compound & symmetry & case & lab value & method & remark & result \\
\hline
Ni3IrO8 & P2/m & - & - & r²SCAN & - & formation energy -0.88 eV/atom \\
α-TaO(PO$_{4}$) & - & - & - & r²SCAN & - & calculated least direct gap 4.76 eV \\
CrTi(BO$_{3}$)$_{2}$(100) surface & R-3, No. 148 & on: cation & - & r²SCAN+U & - & adsorption energy of H2O on a metal or metalloid ion -0.76 eV; adsorption energy of NH3 on a metal or metalloid ion -1.27 eV; adsorption energy of H2O on a metal or metalloid ion less that of NH3 0.51 eV \\
CsTaWN$_{4}$ & R-3m, No. 166 & - & - & r²SCAN+rVV10 & - & net magnetic moment 0.00 μB/atom \\
NaLiRh5CuAu4In20 & Cm & - & - & r²SCAN & - & formation energy -0.31 eV/atom \\
Zr3SiC & Cmcm & - & - & r²SCAN & - & density 6.04 g/cm³; energy above competing phases 28 meV/atom; cohesive energy 6.75 eV/atom; states at Fermi level 0.52 per eV per atom \\
Ag2HfO3 & P31m & - & - & HSE & - & calculated band gap 2.17 eV \\
KCuZrTeSe$_{2}$ & C2/m, No. 12 & - & - & r²SCAN & - & formation energy -1.19 eV/atom \\
GeSiS$_{3}$ & P2$_{1}$/c, No. 14 & - & - & G0W0 with the Wannier-Mott model (from r²SCAN) & with the binding by the Wannier-Mott model & calculated optical gap by G0W0 and the Bethe-Salpeter equation 3.17 eV; energy of the lowest direct exciton by G0W0 and the Bethe-Salpeter equation 3.19 eV \\
TiV2BC2 & Cmcm & - & - & r²SCAN & - & calculated band gap 0.00 eV \\
Tl$_{4}$S$_{3}$ & Pnma, No. 62 & - & - & r²SCAN & - & shear modulus 7 GPa; Young's modulus 18 GPa \\
MgZn2Be2Te5 & C2 & - & - & r²SCAN & - & density 4.99 g/cm³; energy above competing phases 25 meV/atom; cohesive energy 2.96 eV/atom \\
BaZn3Al2 & Pnma & neutral Zn vacancy & - & r²SCAN & - & change of the net moment by a vacancy 0.00 μB \\
Cu$_{5}$Sn$_{4}$Sb$_{2}$ & P-3m1, No. 164 & - & - & r²SCAN & - & volume 19.8 Å³/atom \\
Ba$_{2}$PdGe(001) surface & P2$_{1}$/m, No. 11 & - & - & r²SCAN & - & work function 1.69 eV \\
rock-salt MgS & - & - & volume = 17.61 Å³/atom (diffraction) & r²SCAN+rVV10 & - & volume 17.5 Å³/atom \\
Mn$_{3}$GaN & Cmcm, No. 63 & - & Mn3GaN (Pm-3m): volume = 11.85 Å³/atom (diffraction) & r²SCAN & - & volume 12.3 Å³/atom \\
HgMnGe$_{2}$Te$_{2}$O$_{12}$ & P-3, No. 147 & - & - & r²SCAN+U & - & volume 11.9 Å³/atom \\
Co$_{4}$AgSb$_{12}$(301) surface & Im-3, No. 204 & no spin & - & r²SCAN & - & surface energy 0.85 J/m2 \\
La$_{3}$Mg$_{2}$Be$_{4}$P$_{3}$N$_{12}$ & C2, No. 5 & - & - & r²SCAN+U ΔSCF, scaled to measurement & - & estimated energy of Ce³⁺'s lowest 4f-5d absorption 1.99 eV \\
Ru$_3$ErBa$_4$O$_{12}$ & C2/m & $\mathrm{v_{O}}^{0}$ & - & r²SCAN & 4f moments left out & change of the net moment by a vacancy 0.00 μB \\
Hg$_{9}$Se & P-1, No. 2 & - & - & r²SCAN+rVV10 & - & bulk modulus 36 GPa \\
La$_{4}$AlTe$_{3}$ & I4/mmm, No. 139 & - & - & r²SCAN & - & volume 34.2 Å³/atom \\
ScAl$_{2}$ & P6/mmm, No. 191 & - & - & r²SCAN & - & shear modulus 75 GPa; Young's modulus 176 GPa \\